Formula; Symmetry; Case; Functional; Remark; Result; lab value
YLaO3; R-3; R-3 order with 50% unlike pairs; WC; doubtful: it includes the strain energy of another functional's geometry; energy relative to the R-3 order with 61% unlike pairs 27.35 meV/atom; -
Zr6SiGe5; C2; -; DFT-r2SCAN; -; volume 19 Å³/atom; -
CrRbS2O8; P-3; +1.2% shear strain between [0001] and [1-100]; DFT-r2SCAN; -; net magnetic moment 0.2 μB/atom; unstrained CrRbS2O8 (P-3): saturation moment per atom 0.25 μB (powder, 1.8 K, magnetisation against field)
Pd3WSe5; R3; -; r2SCAN-L; -; volume 20 Å³/atom; -
Mg2SnZn2Se5; I4mm; -; MACE-MPA-0 (machine-learned potential); -; volume 22 Å³/atom; -
WTe2; P-6m2; -1% biaxial strain in the (0001) plane; r2SCAN+rVV10; -; volume 26 Å³/atom; -
Pb6Ir7Y4; Im-3m; on the lattice of Y4Ir7Ge6; PET-OMAD-S (machine-learned potential); -; "longitudinal speed of sound in a polycrystal 5.316 km/s; transverse speed of sound in a polycrystal 2.682 km/s; elastic Debye temperature 349.5 K"; -
PtRbO6I; P312; -; DFT-r2SCAN; -; volume 17 Å³/atom; -
CsCl-type CoSi; -; spins alternating (111) planes; rVV10; -; "density of states within about 0.4 eV of the Fermi level 0.939 states/eV per atom; largest spin moment on one atom 0.000 μB; energy relative to the ferromagnetic start 24.47 meV per Co atom"; -
VTlF6; R-3; on the lattice of TlCrF6; SevenNet-0 (machine-learned potential); -; "elastic constant C11 21.68 GPa; elastic constant C12 9.17 GPa; elastic constant C13 12.50 GPa; elastic constant C33 29.63 GPa; elastic constant C44 11.55 GPa"; -
AuPt3Hf4; Pm; -; BEEF-vdW; -; formation energy -0.9 eV/atom; -
PdCoSrO6; P-31m; -; BEEF-vdW; doubtful: a missing or small moment may come from starting with too little spin, or none; "density of states within about 0.4 eV of the Fermi level 0.713 states/eV per atom; spin polarisation near the Fermi level -26.21 %; energy relative to the P312 order 13.89 meV/atom"; -
Cd6Zn4SeSTe8; P1; +1% biaxial strain in the (001) plane, other dimensions held; sX-LDA; -; theoretical smallest direct gap 1.264 eV; -
Al2NbW5; Cmmm; -; DFT-PBEsol; -; volume 16 Å³/atom; -
C10F22; P-1; -; HSE06+D3(BJ); -; theoretical smallest direct gap 7.692 eV; -
TaLaN2O; Fmmm; +1% biaxial strain in the (100) plane; B3PW91; -; theoretical smallest direct gap 2.004 eV; unstrained TaLaN2O (alloy, Imma): band gap 2.0 eV (optical measurement)